Calculated properties

Calculations on Si$_{4}$TaW$_{2}$Zr [No. 12] with vdW-DF-cx yield a computed bandgap of 0.00 eV.
Calculations on PbCd2SeTe2 [P3m1] (at 2 GPa) with DFT-HSE06 yield a computed bandgap of 1.07 eV.
With DFT-PBEsol, we obtain for In$_{3}$Sc$_{3}$Se$_{8}$Sn [No. 166] a computed bandgap of 0.00 eV.
Calculations on S$_{2}$Se$_{4}$Sn$_{3}$Te$_{2}$W [No. 6] with r²SCAN+rVV10 yield a computed bandgap of 0.00 eV.
With DFT (LDA), we obtain for tribarium tungstate [No. 225] a computed bandgap of 2.63 eV.
Calculations on TaCoSi [Pnma] with LAK yield a computed bandgap of 0.00 eV.
Calculations on Al$_{4}$AsPSb$_{2}$ [No. 8] with evGW0@r²SCAN yield a computed bandgap of 1.55 eV.
Calculations on O$_{5}$SbSrV [No. 2] with DFT-HSE06 yield a computed bandgap of 3.52 eV.
With optPBE-vdW, we obtain for Al$_{6}$AuCuLa$_{6}$Si$_{4}$ [No. 189] (biaxially strained by +4.5% in the (0001) plane, cell otherwise fixed) a computed bandgap of 0.00 eV.
With PBEsol+D3(BJ), we obtain for indium sesquioxide [No. 12] a computed bandgap of 0.50 eV. In the lab, In2O3 (Ia-3) shows a band gap of 2.7 eV (300 K, indirect).
With DFT-PBEsol, we obtain for As$_{2}$Ba$_{3}$Cr$_{2}$O$_{5}$Sc$_{2}$ [No. 139] a computed bandgap of 0.00 eV.
With TM, we obtain for Co$_{3}$Pd$_{5}$ [No. 123] (+3% biaxial strain parallel to (001)) a computed bandgap of 0.00 eV.
Calculations on titanium(IV) oxide(B) [No. 12] with DFT-HSE06 yield a computed bandgap of 4.44 eV. Experiment gives TiO2 (C2/m) a band gap of 3.0 eV (TiO2 (B), n-type).
Calculations on elemental nitrogen [No. 63] (P = 1.5 GPa) with B1WC yield a computed bandgap of 8.72 eV. When N2 (Pa-3) is measured, the optical gap is 8.5 eV (film, 6 K, VUV absorption).
With DFT-HSE06, we obtain for Rb2CdPbTe4 [I-42m] a computed bandgap of 0.86 eV.
With r²SCAN+D3(BJ), we obtain for Au$_{4}$CaIn$_{2}$ [No. 139] a computed bandgap of 0.00 eV.